{"formula": "Li4AuNI2", "sg": "Immm", "xc": "HSE06", "theoretical energy band gap [eV]": 2.08}
{"formula": "ScRu2RhB2", "sg": "Cmmm", "xc": "r2SCAN", "formation energy per atom [eV/atom]": -0.58}
{"formula": "In4Ga3AlSb8", "sg": "P-4m2", "xc": "r2SCAN", "remark": "without LO-TO splitting", "highest-frequency Γ mode without LO–TO splitting [cm⁻¹]": 318}
{"formula": "InAl4P4Sb", "sg": "R3m", "xc": "vdW-DF-C09", "average electron effective mass [mₑ]": 0.34}
{"formula": "Ti4PdAg", "sg": "Cmmm", "xc": "PBEsol", "V/N [Å^3/atom]": 16.1}
{"formula": "AlIn2Se2O2", "sg": "C2/m", "xc": "r2SCAN", "DOS within ~0.2 eV of EF [states/eV per atom]": 0.258}
{"formula": "Mg2LaNbO6", "sg": "R3", "xc": "r2SCAN50", "theoretical minimum direct band gap [eV]": 8.647}
{"formula": "AlB2-type CaSi2", "xc": "LDA", "remark": "without LO-TO splitting", "highest-frequency Γ mode without LO–TO splitting [cm⁻¹]": 431, "observed": "CaSi2 (layered Zintl phase, R-3m): highest zone-centre phonon = 415 cm⁻¹ (powder, Raman spectroscopy)"}
{"formula": "TaMo4", "sg": "I4/m", "case": "+3.6% biaxial strain in the (001) plane", "xc": "EAM (force field)", "remark": "without LO-TO splitting", "highest-frequency Γ mode without LO–TO splitting [cm⁻¹]": 219}
{"formula": "AuPd", "sg": "Pmmn", "case": "on the lattice of AuCu", "xc": "r2SCAN", "mean distance to the closest neighbouring atom [Å]": 2.669, "average of the 11 shortest interatomic distances from the Pd site [Å]": 2.713}
{"formula": "YAgPb2S4", "sg": "P2/m", "xc": "LDA", "remark": "without LO-TO splitting", "highest-frequency Γ mode without LO–TO splitting [cm⁻¹]": 289}
{"formula": "In5As4Sb", "sg": "I-4", "case": "+1.2% shear strain between [001] and [110]", "xc": "GFN1-xTB (tight binding)", "remark": "without LO-TO splitting", "highest-frequency Γ mode without LO–TO splitting [cm⁻¹]": 227}
{"formula": "CdHfO3", "sg": "R-3", "case": "+2.4% biaxial strain in the (10-10) plane", "xc": "PBEsol", "remark": "without LO-TO splitting", "highest-frequency Γ mode without LO–TO splitting [cm⁻¹]": 627}
{"formula": "Ca3MgO4", "sg": "Cmmm", "case": "-1.6% uniaxial strain along [001]", "xc": "BEEF-vdW", "V/N [Å^3/atom]": 13.1}
{"formula": "GaAl2N3", "sg": "Imm2", "xc": "r2SCAN", "lattice constant a [Å]": 3.121, "lattice parameter b [Å]": 9.361, "unit-cell parameter c [Å]": 4.409, "crystallographic density Dx [g/cc]": 4.272, "mean distance to the closest neighbouring atom [Å]": 1.897, "average bond length from Ga to its 4 closest atoms [Å]": 1.951}
{"formula": "Pb4SSe2Te", "sg": "P4/mmm", "case": "+1% biaxial strain in the (001) plane", "xc": "GFN1-xTB (tight binding)", "frequency of the lowest Γ-point optical mode (negative values denote imaginary frequencies) [cm⁻¹]": -162.4}
{"formula": "MgZn5Te2Se4", "sg": "Cm", "xc": "r2SCAN", "formation energy per atom [eV/atom]": -0.80}
{"formula": "NiWS4", "sg": "P2/c", "xc": "PBEsol+DMFT", "largest screened d-shell local moment in the paramagnetic phase [Bohr magnetons]": 0.142, "highest instantaneous on-site magnetic moment of the d electrons [Bohr magnetons]": 0.988, "quasiparticle mass enhancement factor m*/mb": 1.142}
{"formula": "Cs2NaInH6", "sg": "Fm-3m", "xc": "HSE06", "remark": "doubtful: it includes the strain energy of another functional's geometry", "formation energy per atom [eV/atom]": -0.14}
{"formula": "GaAl6P4As3", "sg": "R3m", "xc": "LDA", "average electron effective mass [mₑ]": 0.32}
{"formula": "BaSrAg2P2", "sg": "P-3m1", "case": "-1.2% biaxial strain in the (0001) plane", "xc": "PBEsol+SOC", "frequency of the lowest Γ-point optical mode (negative values denote imaginary frequencies) [cm⁻¹]": 78.06}
{"formula": "Cs2K3NaH4F2", "sg": "C2", "xc": "r2SCAN", "average electron effective mass [mₑ]": 0.75}
{"formula": "ZrSeH2", "sg": "R3m", "xc": "TASK", "remark": "doubtful", "average electron effective mass [mₑ]": 0.50}
{"formula": "ScAlN2", "sg": "Pmmm", "xc": "PBEsol", "bulk modulus B [GPa]": 232}